Simulation summary

Task: estimate the WC result for Zn_Ag in PtAg2F6 (space group R-3, #148) (sublattice concentration 1/8).
Answer: net μ_spin per cell 1 μ_B and maximum site-projected spin moment 0.200 μ_B

Q: What does DFT-HSE06 give for KAsF6 (space group R-3m)?
A: The theoretical band gap is 8.1 eV.

Q: What does PET-OMat-S (machine-learned potential) give for Sc4Y2P2As3Sb (space group Cm, #8)?
A: The atomic volume is 22 Å3/atom.

Q: What does DFT-PBEsol give for a (10-10)-oriented slab of PtCo4Fe (~10 Å thick, outermost Co replaced by Ni)?
A: The mean density of states in a window of roughly ±0.2 eV centred on E_F is 0.993 states/eV per atom, the near-E_F spin polarization is -65.70 % and the maximum site-projected spin moment is 2.840 μ_B.

Task: estimate the vdW-DF-cx result for Zn substituting for Ag in HfZrAg (space group P4/nmm) (1 in 8) (remark: doubtful: it includes the strain energy of another functional's geometry).
Answer: ΔE_sub -0.2 eV

Q: What does DFT-PBEsol give for Hf_Ta^{0} (site 1 of 3) in Mo6Ta5Hf (space group Immm, #71) (simulation box of 24 atoms)?
A: The mean density of states in a window of roughly ±0.4 eV centred on E_F is 0.954 states/eV per atom.

Task: estimate the DFT-HSE06 result for Cu3CaSiGe3O12 (space group R-3, #148).
Answer: atomic volume 9 Å3/atom

Task: estimate the DFT-HSE06 result for v_Si^{0} (site 3 of 4) in NiPd3Si4 (space group Pm, #6) (32-site supercell, all Δμ = 0 relative to the elemental phases) (remark: doubtful: it includes the strain energy of another functional's geometry).
Answer: E_f 0.9 eV

Q: What does DFT-r2SCAN give for the AlIn2P3(110) surface (space group Cmc21, #36) (11.9 Å thick layer)?
A: The E_vac − E_CBM is 3.6 eV.

Q: What does HISS give for Sn2CoRhSr (space group P4/nmm, #129)?
A: The theoretical band gap is 0.0 eV.

Task: estimate the HSE12 result for the (11-20) surface of V4AgGaC2 (space group P-6m2) (4.3 Å film) (remark: doubtful: it includes the strain energy of another functional's geometry).
Answer: surface energy σ 2.4 J/m2

Q: What does DFT-PBEsol give for Bi substituting for Nb (site 1 of 3) in Nb3V2CN4 (space group P3m1) (1 in 12)?
A: The mean density of states in a window of roughly ±0.4 eV centred on E_F is 0.388 states/eV per atom.

Q: What does r2SCAN+SOC give for CuZr4Se4S4 (space group F-43m, #216) (remark: doubtful: it includes the strain energy of another functional's geometry)?
A: The formation enthalpy is -1.6 eV/atom.

Task: estimate the HSE12s result for the (110) surface of Sr2P2O7 (space group C2/m) (5.7 Å film).
Answer: E_vac − E_VBM 6.8 eV

Task: estimate the DFT-r2SCAN result for the (100) facet of bismuth oxysulfide (Bi2O2S) (space group Pnnm, #58) (3.8 Å thick layer).
Answer: E_vac − E_CBM 3.1 eV

Task: estimate the DFT (LDA) result for the Na2HOBr(010) surface (space group P21/m, #11) (5.6 Å thick layer).
Answer: E_vac − E_CBM 2.4 eV

Task: estimate the DFT-HSE06 result for the ZnHg2S3(100) surface (space group Cmc21, #36) (6.0 Å thick layer).
Answer: mean nearest-neighbour distance 2.394 Å, slab thickness between the outermost nuclei 4.057 Å and shortest interatomic distance 2.369 Å

Task: estimate the Stillinger-Weber (force field) result for Zn4HgSTe4 (space group F222, #22).
Answer: atomic volume 27 Å3/atom

Q: What does DFT-r2SCAN give for Li_Cu (site 1 of 2) in Cu3Sr2O5 (space group Cmmm, #65) (sublattice concentration 1/12)?
A: The ΔE_sub is -2.0 eV.

Task: estimate the PET-OMat-S (machine-learned potential) result for GaCd2CuTe2S2 (space group C2, #5).
Answer: bulk modulus K 49 GPa

Q: What does DFT-r2SCAN give for Mg2SiGeO6 (space group C2/m, #12)?
A: The atomic volume is 9 Å3/atom.

Q: What does DFT-HSE06 give for the Al4Rh3(0001) surface (space group R-3m, #166) (13.4 Å thick layer) (remark: doubtful: it includes the strain energy of another functional's geometry)?
A: The surface energy σ is 1.6 J/m2.

Task: estimate the DFT-HSE06 result for Sn3PdPt2La2Ca (space group Amm2, #38).
Answer: theoretical band gap 0.0 eV

Task: estimate the AM05 result for copper germanium selenide (Cu2GeSe3) (space group Cmc21, #36) (remark: doubtful: it includes the strain energy of another functional's geometry).
Answer: formation enthalpy -0.2 eV/atom
When Cu2GeSe3 (Cc) is measured, the formation enthalpy is -173.9 kJ/mol (powder, 298 K, EMF with a solid Cu+ electrolyte).

Task: estimate the DFT-PBEsol result for a neutral Ru vacancy (site 1 of 11) in Ru15Rh (space group Amm2) (48-atom cell, Ru-rich).
Answer: E_f 2.8 eV

Task: estimate the DFT-PBEsol result for the W2SrO6(010) surface (space group C2/m, #12) (8.8 Å thick layer).
Answer: surface energy σ 1.0 J/m2

Task: estimate the DFT-PBEsol result for NiIn3AuAg (space group I4/mmm).
Answer: mean density of states in a window of roughly ±0.4 eV centred on E_F 0.431 states/eV per atom

Q: What does r2SCAN+D3(BJ)-ATM give for the CuI2Br(010) surface (space group P21/m, #11) (11.9 Å thick layer) (remark: doubtful: a missing or small moment may come from starting with too little spin, or none)?
A: The theoretical band gap is 0.0 eV.

Q: What does optB86b-vdW give for Nb_W in Cr2WV (space group P4/mmm, #123) (sublattice concentration 1/8)?
A: The mean density of states in a window of roughly ±0.4 eV centred on E_F is 0.668 states/eV per atom.

Q: What does DFT-HSE06 give for the (001) surface of SrMgGe (space group Pnma) (16.9 Å film)?
A: The theoretical min. direct gap is 0.264 eV.

Q: What does HISS give for the Zr2MnIn2S6(010) surface (space group C2/m, #12) (16.3 Å thick layer) (remark: not the ground state)?
A: The theoretical band gap is 1.5 eV.

Q: What does HSE12s+SOC give for the Mo3Nb2Ta(100) surface (space group Pmma, #51) (9.1 Å thick layer)?
A: The theoretical band gap is 0.0 eV.